Computed values

r2SCAN+D3(BJ)-ATM predicts that W3S5Se (Cm, #8) has a min. optical phonon freq. at Γ (imag. as negative) of 131.8 cm⁻¹.

PET-OMAD-S (machine-learned potential) predicts that SnSi4C5 (P3m1, #156) (biaxially strained by +1.6% in the (0001) plane, cell otherwise fixed) has a min. optical phonon freq. at Γ (imag. as negative) of 98.99 cm⁻¹.

PBE+D3 predicts that K2ClBr (P4/mmm, #123) (4.5 GPa) has a min. optical phonon freq. at Γ (imag. as negative) of 27.25 cm⁻¹, an average high-frequency dielectric constant of 2.623, a long-wavelength index of refraction (isotropic average) of 1.620 and a birefringence Δn (n_e − n_o) of -0.003.

PET-OMAD-S+D3(BJ) (machine-learned potential) gives HfZrSe4 (P-3m1) (+2.4% shear strain between [1-100] and [11-20]) a min. optical phonon freq. at Γ (imag. as negative) of 34.59 cm⁻¹.

DFT (PBEsol) predicts that GaAl2P2As (Imm2, #44) (+1.5% shear, axes [001] and [100]) has a min. optical phonon freq. at Γ (imag. as negative) of 97.11 cm⁻¹.

PW91 predicts that cuprite Cu2O ((111) biaxial strain, ε = +2.4%) has a min. optical phonon freq. at Γ (imag. as negative) of 68.08 cm⁻¹.

rev-vdW-DF2 predicts that half-Heusler TiCoSb (F-43m, #216) (2 GPa) has a min. optical phonon freq. at Γ (imag. as negative) of 235.3 cm⁻¹.

PET-OMAD-S+D3(BJ) (machine-learned potential) predicts that Ca3P4 (Fdd2, #43) has a min. optical phonon freq. at Γ (imag. as negative) of 95.53 cm⁻¹.

MACE-MPA-0 (machine-learned potential) gives Au2CdSiSe4 (I-4, #82) a min. optical phonon freq. at Γ (imag. as negative) of -25.34 cm⁻¹.

DFT (PBEsol) predicts that Sn5Si3 (P-43m) (remark: doubtful) has a min. optical phonon freq. at Γ (imag. as negative) of 49.17 cm⁻¹.

PET-OMAD-S (machine-learned potential) gives GeC (R-3m) (on the lattice of SiC) a min. optical phonon freq. at Γ (imag. as negative) of 125.3 cm⁻¹.

PBE+D3(BJ) gives SnPN3 (Amm2, #38) a min. optical phonon freq. at Γ (imag. as negative) of -82.94 cm⁻¹, an average high-frequency dielectric constant of 4.981 and a long-wavelength index of refraction (isotropic average) of 2.232.

DFT (PBEsol) gives an ultrathin sheet of Sn2CO2 a min. optical phonon freq. at Γ (imag. as negative) of 107.4 cm⁻¹.

PET-MAD-S 1.6 (machine-learned potential) gives NbP (I41md, #109) ((100) biaxial strain, ε = +0.75%) a min. optical phonon freq. at Γ (imag. as negative) of 173.6 cm⁻¹.

PET-MAD-S 1.6 (machine-learned potential) gives rock-salt ScN ((001) biaxial strain, ε = +1.6%) a min. optical phonon freq. at Γ (imag. as negative) of 317.2 cm⁻¹.

DFT (PBEsol) predicts that PbF2 (P41212, #92) has a min. optical phonon freq. at Γ (imag. as negative) of 35.56 cm⁻¹, an average high-frequency dielectric constant of 3.443, a long-wavelength index of refraction (isotropic average) of 1.855 and a birefringence Δn (n_e − n_o) of 0.036. In experiments on PbF2 (cubic, Fm-3m), the refractive index is 1.7415 (single crystal, at 1000 nm). In experiments on PbF2 (fluorite, Fm-3m), the electronic permittivity is 2.9 (approximate value).

DFT (PBEsol) gives PbSnO3 (P4mm) a min. optical phonon freq. at Γ (imag. as negative) of -63.25 cm⁻¹, an average high-frequency dielectric constant of 5.922, a long-wavelength index of refraction (isotropic average) of 2.433 and a birefringence Δn (n_e − n_o) of -0.083.

r2SCAN meta-GGA gives cubic KTaO3 (-3% [111] uniaxial strain) a min. optical phonon freq. at Γ (imag. as negative) of 48.30 cm⁻¹, an average high-frequency dielectric constant of 4.902, a long-wavelength index of refraction (isotropic average) of 2.214 and a birefringence Δn (n_e − n_o) of -0.032. When unstrained KTaO3 (Pm-3m) is measured, the electronic permittivity is 4.3 (single crystal, infrared reflectivity). When unstrained KTaO3 (cubic perovskite, Pm-3m) is measured, the refractive index is 2.24 (at 633 nm, 298 K).

r2SCAN meta-GGA gives Li2O (Fm-3m) (+2.4% biaxial strain in the (110) plane) (remark: doubtful) a min. optical phonon freq. at Γ (imag. as negative) of 442.6 cm⁻¹.

PET-OMAD-S (machine-learned potential) gives HfCSi4N8 (Pm, #6) a min. optical phonon freq. at Γ (imag. as negative) of -339.1 cm⁻¹.

DFT (PBEsol) predicts that Na2Cd3Te4 (P-43m, #215) has a min. optical phonon freq. at Γ (imag. as negative) of 38.27 cm⁻¹.

DFT (PBEsol) predicts that Al3InP4 (P-43m, #215) ((001) biaxial strain, ε = -0.5%) has a min. optical phonon freq. at Γ (imag. as negative) of 89.84 cm⁻¹.

PET-OMAD-S (machine-learned potential) predicts that CsLaS2 (R-3m, #166) (biaxially strained by +3% in the (0001) plane, cell otherwise fixed) has a min. optical phonon freq. at Γ (imag. as negative) of 49.49 cm⁻¹.

DFT (PBEsol) predicts that NbMo3 (Pm-3m, #221) has a min. optical phonon freq. at Γ (imag. as negative) of 118.8 cm⁻¹.